cubic tetrairon mononitride in Pm-3m
functional: DFT-PBEsol
net spin moment: 1.54 μ_B/atom
expt.: saturation moment per atom 1.8 μB (γ', 0 K)

VNbC2 in Fd-3m
functional: PET-OMat-S (machine-learned potential)
ΔE_f: -0.45 eV/atom

trigonal HfPt2Se6 in P-3m1, under uniaxial strain of +0.5% in the [1-100] direction
functional: PBE+D3(BJ)
lattice constant a: 3.748 Å
length of lattice vector c: 16.01 Å
crystal density: 8.918 g/cc
average nearest-neighbour interatomic distance: 2.568 Å
min. Hf–1NN distance: 2.675 Å
longest Hf–neighbour distance in the first coordination sphere: 2.679 Å

cubic TiBiO3 in Pm-3m
functional: DFT-PBEsol
largest on-site spin moment: 0.000 μ_B
VRH Poisson's ratio: 0.388
aggregate compressional wave velocity V_P: 5.526 km s⁻¹
speed of sound (shear waves, polycrystal): 2.367 km s⁻¹
Debye temperature from elastic constants: 347.3 K

orthorhombic MnHg2Ga2 in Fmmm
functional: MACE-MPA-0 (machine-learned potential)
remark: not the ground state
ΔE_f: 0.05 eV/atom

orthorhombic Nb2CSi in Pmmn, under 16 GPa pressure
functional: DFT (r2SCAN)
volume per atom: 13.2 Å3/atom

rhombohedral Mg4MnO5 in R-3m, under uniaxial strain of -1.6% in the [0001] direction
functional: PBE+U
largest on-site spin moment: 4.525 μ_B

perovskite YGaO3 in Pnma
functional: DFT (r2SCAN)
ΔE_f: -3.05 eV/atom

rhombohedral Au5Zn in R32
functional: DFT-PBEsol
volume per atom: 16.5 Å3/atom

rutile-type tungsten(IV) oxide
functional: DFT (r2SCAN)
lowest q = 0 optical phonon frequency ν_opt (minus sign if imaginary): 131.7 1/cm

orthorhombic AgCu2Sn in Amm2
functional: SevenNet-0 (machine-learned potential)
remark: without LO-TO splitting
highest-frequency Γ mode without LO–TO splitting: 192 1/cm

Sn2GeSi3N8 in Pm, +2.4% uniaxial strain along [001], other dimensions held
functional: mBJ
calculated band-gap energy: 2.79 eV

CsCl-type ruthenium monosilicide in Pm-3m, ε_biax = +3% in the (110) plane
functional: DFT (r2SCAN)
remark: doubtful
DOS near E_F (about ±0.2 eV): 0.114 states/eV per atom

rhombohedral MgInAlO4 in R3m
functional: mBJ
calculated lowest direct bandgap: 4.814 eV

zinc blende SiGe
functional: PET-OMat-S (machine-learned potential)
volume per atom: 22.0 Å3/atom

R8 Ge in R-3
functional: DFT-PBEsol
aggregate compressional wave velocity V_P: 4.565 km s⁻¹
speed of sound (shear waves, polycrystal): 2.703 km s⁻¹
Debye temperature from elastic constants: 325.2 K
expt.: Ge (Fd-3m): longitudinal speed of sound 5.41 km/s, Debye temperature 374 K (pure); Ge (cubic, Fd-3m): transverse speed of sound 3.2 km/s

tetragonal Fe2PtPd in P4/mmm, (110)-layered antiferromagnetic order
functional: PW91
DOS near E_F (about ±0.4 eV): 0.995 states/eV per atom
largest on-site spin moment: 2.869 μ_B

cubic boron antimonide
functional: DFT (r2SCAN)
remark: without LO-TO splitting
highest-frequency Γ mode without LO–TO splitting: 602 1/cm

cubic palladium in Im-3m
functional: WC
remark: doubtful: it includes the strain energy of another functional's geometry
energy relative to the face-centred cubic (fcc) structure: 49.94 meV/atom

tetragonal MgZn3O4 in I-42m, ε_biax = +1.5% in the (100) plane
functional: DFT (LDA)
calculated lowest direct bandgap: 1.142 eV
expt.: Mg0.25Zn0.75O (alloy, wurtzite, P63mc): band gap 3.8 eV (film, 300 K, optical absorption)

orthorhombic vanadium(IV) sulfide in Pbcn
functional: DFT (r2SCAN)
remark: doubtful: it includes the strain energy of another functional's geometry
energy relative to the P42/mnm phase: -45.96 meV/atom

SnSi3 in Pmma, +4.5% uniaxial strain along [010]
functional: WC
remark: doubtful: the k-mesh, or the interpolation on it, may be too coarse
DOS near E_F (about ±0.2 eV): 0.162 states/eV per atom

orthorhombic TiMo2 in Fmmm, under uniaxial strain of -1% in the [010] direction
functional: DFT-PBE
DOS near E_F (about ±0.2 eV): 1.070 states/eV per atom
mean Fermi velocity ⟨v_F⟩: 4.476 10⁵ m/s
strain energy: 1.076 meV/atom
stress along the uniaxial loading direction (positive for tension): -1.907 GPa

rhombohedral InGaPSb in R3m, +4.5% shear, axes [0001] and [1-100]
functional: DFT (LDA)
DOS near E_F (about ±0.2 eV): 0.137 states/eV per atom
strain energy: 4.147 meV/atom
τ_shear: 1.090 GPa